Q: What does PBEsol give for C1 Ge1 Si12 in R3m (+1.5% biaxial strain in the (0001) plane)?
A: The cell volume per atom is 19.2 Å³/atom.

Q: What does PET-OMat-S+D3(BJ) (machine-learned potential) give for C₁₃H₁₀N₄S₅ in C2 (at 2 GPa) (remark: without LO-TO splitting)?
A: The highest phonon wavenumber at q = 0 (without LO–TO splitting) is 3180 cm⁻¹.

Task: estimate the r2SCAN result for Pb1 Se3 Sn1 Zn1 in I4mm (at 4 GPa).
Answer: (V − V0)/V0 -7.770 %

Task: estimate the vdW-DF result for Ta1 Te4 W1 in Cmm2 (on the lattice of WTiTe4).
Answer: calculated energy band gap 0.00 eV

Task: estimate the PBEsol result for Cr1 Ga1 in Pm3̄m (-0.8% uniaxial strain along [111]).
Answer: length of lattice vector a 3.012 angstrom, calculated density 7.396 g/cm3, mean NN distance 2.591 angstrom, distance from chromium to the closest atom in its first coordination shell 2.591 angstrom, maximum first-shell Cr–neighbour separation r_max 2.614 angstrom and mean strain normal to the load axis 0.180 %

Task: estimate the r²SCAN+D3(BJ)-ATM result for ZrTi3B2 in P-1 (+0.75% biaxial strain in the (100) plane).
Answer: electronic density of states near the Fermi level (within about 0.4 eV) 0.694 states/eV per atom, strain energy 1.671 meV/atom and average in-plane stress (tensile positive) 2.499 GPa

Q: What does PBEsol give for Ag2 Al1 Cl6 Na1 in R3?
A: The calculated density is 3.632 g/cm3, the mean NN distance is 2.422 angstrom, the length of lattice vector a is 6.602 angstrom, the c is 17.38 angstrom and the avg. NN distance at the Al site (6 neighbors) is 2.336 angstrom.

Q: What does r2SCAN give for Ho1 Se1 in I4/mmm (+2% uniaxial strain along [100])?
A: The cell volume per atom is 24.8 Å³/atom.
When unstrained Ho1 Se1 (Fm-3m) is measured, the volume is 22.74 Å³/atom (diffraction).

Task: estimate the r2SCAN result for Al1 W3 in Immm.
Answer: electronic density of states near the Fermi level (within about 0.2 eV) 0.612 states/eV per atom and Fermi-surface average of vF 4.257 10⁵ m/s

Task: estimate the mBEEF result for Ca4 O10 Ti3 in I4/mmm.
Answer: hole conductivity effective mass (directional harmonic mean) 1.411 m_e

Task: estimate the LDA result for beta-SnSe.
Answer: cell volume per atom 25.5 Å³/atom
As measured, SnSe (Fm-3m) has a volume of 27.27 Å³/atom (diffraction).

Task: estimate the PBEsol result for Au1 W3 in Pm3̄n (+0.8% uniaxial strain along [111]) (remark: doubtful).
Answer: electronic density of states near the Fermi level (within about 0.2 eV) 0.625 states/eV per atom